DFT results

crystal & space group & case & functional & result & lab value \\
\hline
orthorhombic Ta5Cr & Cmmm & - & HSE06 & near-Fermi-level density of states (DOS, window half-width ≈ 0.4 eV) 0.906 states/eV per atom & - \\
Tl2SnTe5 & Fmmm & neutral Tl-on-Te antisite (site 2 of 4), 32-atom cell & PBEsol & computed HOMO-LUMO energy gap ΔEHL 0.000 eV & - \\
monoclinic ordered Mg0.2Cd0.8S0.6Te0.1Se0.3 & Pm & - & HSE06 & mass per unit volume 4.630 g/cm3; nearest-neighbor distance averaged over all atoms 2.563 Å; a-axis lattice constant 7.346 Å; b 4.242 Å; unit-cell parameter c 17.49 Å; angle β between the conventional lattice vectors a and c 98.00 degrees & - \\
tetragonal TiTa2Ru5Al2 & P4/mmm & - & PBEsol & K0 239 GPa & - \\
ScPt2Si2 & P4/nmm & - & N12 & near-Fermi-level density of states (DOS, window half-width ≈ 0.4 eV) 0.485 states/eV per atom & - \\
orthorhombic ordered InP0.2As0.8 & Imm2 & (100) slab, 8.6 Å thick film & HSE06 & computed lowest direct band-gap energy E_dir 1.564 eV & - \\
hexagonal lead selenide & P6_3/mmc & - & r2SCAN+rVV10 & volume 29.0 Å³/atom & PbSe (Fm-3m): volume 28.67 Å³/atom (298 K, diffraction) \\
rhombohedral RhCo4 & R-3m & - & PBEsol & volume 11.3 Å³/atom & - \\